DFT results

PbSi$_{3}$C$_{3}$Sn (P3m1) / PET-MAD-S 1.6 (machine-learned potential) (remark: doubtful: it includes the strain energy of another functional's geometry) / formation energy: 0.21 eV/atom
CdCl2-type nickelous chloride / r²SCAN+rVV10 / lowest Γ-point phonon frequency excluding acoustic modes (imaginary reported as negative): 176.8 1/cm
ferroelectric LiTaO3 (R3c), +1.5% biaxial strain in the (0001) plane / r²SCAN0 / calculated band-gap energy: 6.30 eV; vs lab value: unstrained LiTaO3 (R3c): band gap = 4.8 eV (powder, UV-vis diffuse reflectance)
yttrium indate (R32) / DFT-PBE (remark: doubtful) / hole effective mass (harmonic mean over directions): 1.903 mₑ
RuMo$_{3}$Si$_{8}$ (Cmmm) / PET-OMat-S (machine-learned potential) / mean atomic volume: 15.3 A^3/atom
Zr$_{3}$Ti$_{4}$N$_{7}$ (C2/m) / PET-OMAD-S (machine-learned potential) / formation energy: -1.91 eV/atom
IrCoSi$_{4}$ (R$\bar{3}$m), pressure: 1.5 GPa / DFT-PBEsol / DOS near E$_{F}$ (about ±0.2 eV): 0.334 states/eV per atom
BiMn2SbO6 (R3), spins ferromagnetic / DFT-PBE / formation energy: -1.43 eV/atom